We ran r²SCAN on monoclinic Hf3ZrN4 (space group #12) (uniaxial strain ε = -1.5% along [010]) and found that its volume is 11.6 Å³ per atom. When hexagonal BP (space group #187) is calculated with GFN1-xTB (tight binding), the volume is 15.9 Å³ per atom. In experiments on BP (F-43m), the volume is 11.68 Å³/atom (diffraction). When Sr3Ti2SnO9 (space group P4/mmm) (+3% biaxial strain in the (001) plane) is calculated with SevenNet-l3i5 (machine-learned potential), the volume is 13.4 Å³ per atom. When OsRuAl4 (space group C2/m) is calculated with GGA-PBE, the volume is 14.0 Å³ per atom. When Pb3CdSn2Te6 (space group Amm2) is calculated with GGA-PBE, the volume is 33.4 Å³ per atom. When LiNbO3 (space group C2/m) (-0.8% uniaxial strain along [100]) is calculated with GGA-PBEsol, the volume is 11.8 Å³ per atom. Experiment gives unstrained LiNbO3 (R3c) a volume of 10.62 Å³/atom (diffraction). When AgH4GaO4 (space group P2/m) is calculated with PBE+D3(BJ), the volume is 9.2 Å³ per atom. When tetragonal TaRuCoAl (space group #99) (at p = 6 GPa) is calculated with GGA-PBE, the volume is 13.7 Å³ per atom. We ran PET-OMat-S (machine-learned potential) on trigonal PtIrAl (space group #156) and found that its volume is 14.7 Å³ per atom. We ran GGA-PBE on orthorhombic Pb2SnS4 (space group #40) and found that its volume is 27.7 Å³ per atom. We ran GGA-PBE on hexagonal YPdAl (space group #189) (-1% biaxial strain parallel to (11-20)) and found that its volume is 19.9 Å³ per atom. We ran GGA-PBEsol on hexagonal WN (space group #194) and found that its volume is 10.0 Å³ per atom. Experiment gives WN (P-6m2) a volume of 10.23 Å³/atom (diffraction). When MnTiO2Br2 (space group Pmm2) is calculated with vdW-DF-cx, the volume is 18.4 Å³ per atom. When LiRh2Sn (space group Fm-3m) is calculated with RPBE, the volume is 15.2 Å³ per atom. We ran GGA-PBE on monoclinic ZrTi5N6 (space group #12) (uniaxial strain ε = -1.2% along [100]) and found that its volume is 10.0 Å³ per atom. We ran PET-OMat-S (machine-learned potential) on hexagonal WMoCo6 (space group #187) (at p = 10 GPa) and found that its volume is 11.1 Å³ per atom. When GaAlAsSb (space group P3m1) is calculated with r²SCAN, the volume is 25.9 Å³ per atom. We ran GGA-PBE on tetragonal Pb2HfTiO6 (space group #123) and found that its volume is 13.4 Å³ per atom. We ran PET-OMat-S (machine-learned potential) on orthorhombic Mn6Pt5Cu (space group #47) and found that its volume is 14.8 Å³ per atom. When hexagonal Ag3Cl2Br (space group #187) is calculated with GGA-PBE, the volume is 23.3 Å³ per atom. When AsGa3N4 (space group P3m1) is calculated with GFN1-xTB (tight binding), the volume is 13.4 Å³ per atom. When monoclinic PtPd2NiSi4 (space group #6) is calculated with GGA-PBEsol, the volume is 14.0 Å³ per atom. We ran SevenNet-0 (machine-learned potential) on rhombohedral SrTi2HfO6 (space group #155) and found that its volume is 11.8 Å³ per atom. We ran GGA-PBE on Mn2CoNiSb2 (space group R3m) (+1.6% biaxial strain in the (11-20) plane) and found that its volume is 17.0 Å³ per atom.